First-principles data

Compound  Space group  Case  Functional  Result  observed
CoAl₂Se₄  I4̄2m  -  r²SCAN+rVV10  formation energy -0.80 eV/atom  -
Y₂Cu₅Bi  Amm2  -  r²SCAN  volumetric mass density 7.57 g/cc; decomposition energy ΔEd (compound minus competing phases) 205 meV atom⁻¹; cohesive energy 3.97 eV/atom; density of states at the Fermi level 0.37 per eV per atom  -
V₃PdSb₃  C2/m  -  r²SCAN+rVV10  mean atomic volume 19.1 Å³ per atom  -
MgBO2F  Pca21  -  r²SCAN  formation energy -2.99 eV/atom  -
LaCu₂Au₄  P2₁/c  -  r²SCAN  mean atomic volume 18.4 Å³ per atom  -
Nd₃Tb₃CrBiTe(123̄0) slab  P6̄  -  r²SCAN  surface formation energy 0.86 J m-2  -
Fe9Ti3O16  P1  -  r²SCAN+U  mean atomic volume 11.0 Å³ per atom  -
ordered In₀.₂₅Ga₀.₇₅N  P6₃mc  -  HSE06  computed band gap 2.33 eV  In0.25Ga0.75N (alloy, wurtzite, P63mc): band gap = 2.71 eV (film, spectroscopic ellipsometry)
Cu2NiO3  C2/c  -  r²SCAN+U  computed band gap 0.84 eV  -
Na₂S₄O₆·2H₂O  C2  -  r²SCAN+rVV10  modulus of rigidity (G) 11 GPa; Young's modulus (Y) 29 GPa  -
Ni₅AlP  P4/mmm  -  r²SCAN  total magnetic moment per atom 0.00 μ_B/atom  -
BaY₂Te₄  P2/m  NM calculation  r²SCAN  computed minimum direct band gap 1.04 eV  -
Sr₂Gd₂O₅  R3̄m  -  r²SCAN  mean atomic volume 15.6 Å³ per atom  -
quartz-type BPO₄  -  -  r²SCAN0  computed band gap 10.71 eV  -
W₃Se₆S₄(001) slab  C2  -  r²SCAN+rVV10  surface formation energy 0.13 J m-2  -
BiCu₃O₄  Pmmn  -  r²SCAN+rVV10  maximum on-site magnetic moment 0.48 Bohr magnetons; spontaneous magnetization 0.00 T; ferromagnetic stabilization energy relative to the lowest competing magnetic order -67 meV per magnetic atom  -
Rb₇Mn₂I₁₁  C2  -  r²SCAN+U+rVV10  modulus of rigidity (G) 6 GPa; Young's modulus (Y) 15 GPa  -
Mn2CuAl  Fm-3m  -  r²SCAN  mean atomic volume 13.6 Å³ per atom  -
Nb3Ru  P4/mmm  -  r²SCAN  formation energy -0.25 eV/atom  -
P₃N₅  Pna2₁  -  r²SCAN  formation energy -0.40 eV/atom  P3N5 (phase not stated): formation enthalpy = -71.4 kcal/mol (298 K)
BaFe₃AsO₇  R3̄m  -  r²SCAN+U  maximum on-site magnetic moment 3.71 Bohr magnetons; spontaneous magnetization 0.00 T; ferromagnetic stabilization energy relative to the lowest competing magnetic order -201 meV per magnetic atom  -
FeCuAsI  P2₁/c  -  r²SCAN+rVV10  ferromagnetic stabilization energy relative to the lowest competing magnetic order -117 meV per magnetic atom  -
LaCu₃O₆  C2/c  -  r²SCAN  mean atomic volume 12.3 Å³ per atom  -
PdSi₆  Cm  -  r²SCAN  formation energy -0.08 eV/atom  -